Formula	Symmetry	System	Theory	Remark	Computed energy band gap [eV]	measured
NiRhSb	P4/nmm, No. 129	-	DFT-HSE06	-	0.0	-
beta-Si3N4	P63/m	+1% uniaxial strain along [0001]	DFT-HSE06	-	5.6	unstrained Si3N4 (amorphous): band gap = 5.0 eV (298 K)
FeMn₂Si	F4̄3m, No. 216	-	OFR2	not the ground state; doubtful	0.0	-
Ag₂Ba₂S₂Se	C2/m, No. 12	-	DSH	-	2.5	-
Ge6SiC	R3m	-1% uniaxial strain along [0001]	HISS	-	0.0	-
O₆SSb₂	C2/c, No. 15	-	DFT-PBEsol	doubtful: two programs disagree under PBEsol	2.8	-
AcF2I	P-3m1	-1.6% uniaxial strain along [1-100]	HISS	-	5.7	-
CaMgZn	I4mm, No. 107	with the lattice vectors of CaMgCu	DFT-HSE06	-	0.0	-
Mg₅SSe₄	I4/mmm, No. 139	+1.5% (001) biaxial strain	DFT-HSE06	-	2.7	-
As₂BiY₃	P3̄m1, No. 164	+1.6% (0001) biaxial strain	DFT-HSE06	-	0.0	-
Ge₂HfNbTa₂	Cmcm, No. 63	-	rev-vdW-DF2	-	0.0	-
Cu₃TaZn₂	P4/mmm, No. 123	-	DFT-PBEsol	-	0.0	-
Ge₃Si₅	I4̄2m, No. 121	-	HSE12	-	1.2	-
MgN₂Sn	I4̄2d, No. 122	-	r2SCAN+D3(BJ)	-	1.5	MgN2Sn (alloy, Fm-3m): band gap = 2.3 eV
LuRh2PtB	P4/mmm	-	DFT-HSE06	-	0.0	-
BaF₆Ti	R3̄m, No. 166	-	GW (G0W0@r2SCAN)	-	8.5	-